DFT results

- Mg2Cd2CoCu3 (P4/mmm), 2 + 2 superlattice: DFT (r2SCAN) (remark: doubtful) volume per atom 15.4 A^3/atom
- germanium dibromide (GeBr2) (P-3m1): r2SCAN+rVV10 volume per atom 29.0 A^3/atom; vs measured: GeBr2 (P21/c): volume 30.49 Å³/atom (diffraction)
- Am2O2BrCl (P4mm), 1 + 1 superlattice: DFT (r2SCAN) volume per atom 19.5 A^3/atom
- MoTiCN (P-3m1): DFT (r2SCAN) volume per atom 10.3 A^3/atom
- MnFeCo2Si2 (P21/c), 2 + 2 superlattice: PET-OMat-S (machine-learned potential) volume per atom 11.6 A^3/atom
- NbTiC (P-3m1), 2/2 SL: MACE-MPA-0 (machine-learned potential) volume per atom 13.8 A^3/atom
- Ag2CaSrP2 (P-3m1): hybrid DFT (HSE06) volume per atom 22.2 A^3/atom
- Au4AgIn (Cmmm): PET-OMat-S (machine-learned potential) volume per atom 18.8 A^3/atom
- USbAsO6 (Cm), 1 + 1 superlattice: MACE-MPA-0+D3(BJ) (machine-learned potential) volume per atom 14.6 A^3/atom
- RhLaSr (Cmcm): DFT (r2SCAN) volume per atom 33.0 A^3/atom
- Zn5CdSe3S3 (R3), 1/1 SL: PET-OMAD-S (machine-learned potential) volume per atom 21.6 A^3/atom
- SnCu3 (I4/mmm): vdW-DF-C09 volume per atom 14.0 A^3/atom; vs measured: SnCu3 (Cmcm): volume 14.28 Å³/atom (293 K, diffraction)
- YCoFeSi2 (I-4m2): DFT-PBEsol volume per atom 14.4 A^3/atom
- Rh3Mg2In (P4/mmm): DFT (r2SCAN) volume per atom 15.3 A^3/atom
- Ag3Cu2Sc (Imm2): DFT (r2SCAN) volume per atom 16.2 A^3/atom
- wurtzite GaAs (P63mc): r2SCAN+rVV10 volume per atom 22.5 A^3/atom; vs measured: GaAs (F-43m): volume 22.59 Å³/atom (diffraction)
- NiCuO2 (Pmmm), 1/1 SL: DFT-PBEsol volume per atom 10.2 A^3/atom
- YPdAsP (P4/nmm): PBEsol+U volume per atom 18.1 A^3/atom
- RuB2 (Pmmn): rVV10 volume per atom 9.2 A^3/atom; vs measured: volume 8.97 Å³/atom (diffraction)
- ScSe2 (P4/nmm): PET-OMat-S (machine-learned potential) volume per atom 20.6 A^3/atom
- zinc gallium selenide (ZnGa2Se4) (P-42m): DFT-PBEsol volume per atom 23.4 A^3/atom
- Zn2Cd2SeTe3 (R3m), 2 + 2 superlattice: DFT-PBEsol volume per atom 29.5 A^3/atom
- BiLaLi2Se4 (P2/m): DFT-PBEsol volume per atom 24.2 A^3/atom
- Al2Rb2AsP (P2/m), 1/1 SL: PET-OMat-S+D3(BJ) (machine-learned potential) volume per atom 26.0 A^3/atom